formula & symmetry & case & functional & remark & highest zone-center phonon frequency [cm-1] & lab value \\
\hline
GeSi3 & P2/m & +2.4% biaxial strain in the (001) plane & PET-MAD-S 1.6 (machine-learned potential) & without LO-TO splitting & 482 & Si0.75Ge0.25 (diamond-type random alloy, Fd-3m): highest zone-centre phonon = 502 cm⁻¹ (film, 300 K, Raman scattering) \\